MoFe$_{4}$ (101) surface (space group No. 139), 8.4 Å film by r2SCAN (remark: doubtful) -> calculated band gap 0.0 eV
BaZn$_{2}$InSn, (100) film, about 9 Å thick (on the ordered crystal's own axes) by r2SCAN -> calculated band gap 0.0 eV
Ba4TeI4 (space group C2/m), (001) surface, 10.3 Å film by HSE06 -> calculated band gap 0.0 eV
ordered K$_{0.5}$Na$_{0.5}$CdSb (11-20) surface (space group No. 164), 4.8 Å film by PBEsol -> calculated band gap 0.9 eV
Sc$_{3}$AgIn$_{2}$ (110) surface (space group No. 123), 9.5 Å film by HISS -> calculated band gap 0.0 eV
tetragonal Pb2HfRuO6 (space group I4/m, tetragonal) by HSE06 -> calculated band gap 0.0 eV
Zr$_{2}$AgAl$_{2}$ (100) surface (space group No. 127), 9.9 Å film by r2SCAN+SOC -> calculated band gap 0.0 eV
Hf$_{5}$RuRh$_{4}$, (110) film, about 9 Å thick, with Cu for the outermost Rh by HISS -> calculated band gap 0.0 eV
LaNi$_{2}$SbN (space group No. 63) by HSE03 -> calculated band gap 0.0 eV
Ru$_{2}$CuAl$_{3}$ (space group No. 51) by PBEsol -> calculated band gap 0.0 eV
AgAlSe2 (space group Pna21) by r2SCAN -> calculated band gap 1.9 eV [observed: AgAlSe2 (I-42d): band gap = 2.55 eV]
ordered Sc$_{2}$CS$_{0.5}$Se$_{0.5}$ (11-20) surface (space group No. 187), 5.2 Å film by r2SCAN+SOC -> calculated band gap 0.7 eV
V$_{4}$MoMn$_{5}$ (110) surface (space group No. 123), 8.1 Å film by HSE06 -> calculated band gap 0.0 eV
Sr$_{2}$Bi$_{2}$NiTe$_{2}$O$_{12}$ (space group No. 148) by HSE06 -> calculated band gap 4.3 eV
HgZn4S3Te2 (space group R3m), (11-20) surface, 6.1 Å film by OFR2 -> calculated band gap 1.8 eV
Mo$_{5}$Ir$_{4}$Ni (space group No. 123) by HSE06 -> calculated band gap 0.0 eV
Ni$_{3}$Pd$_{3}$C$_{2}$ (space group No. 5) by r2SCAN -> calculated band gap 0.0 eV
B$_{5}$PAs$_{3}$Sb (11-20) surface (space group No. 160), 3.4 Å film by r2SCAN -> calculated band gap 1.5 eV
Zr$_{2}$TiNbN$_{4}$ (space group No. 187) by HSE06 -> calculated band gap 0.0 eV
Ga8S8Te3Se (space group Pmm2) by HSE06 -> calculated band gap 3.0 eV
Tl$_{2}$ZnF$_{4}$ (100) surface (space group No. 139), 10.3 Å film by r2SCAN+SOC -> calculated band gap 3.4 eV
BaYCo$_{4}$P$_{4}$ (101) surface (space group No. 123), 10.6 Å film by HISS -> calculated band gap 0.0 eV
ScHfAu4 (space group C2/m), (010) surface, 7.0 Å film by HSE06 -> calculated band gap 0.0 eV
tetragonal TmNi2P2 (space group I4/mmm, tetragonal) by PBEsol+DMFT (remark: 4f levels left out) -> calculated band gap 0.0 eV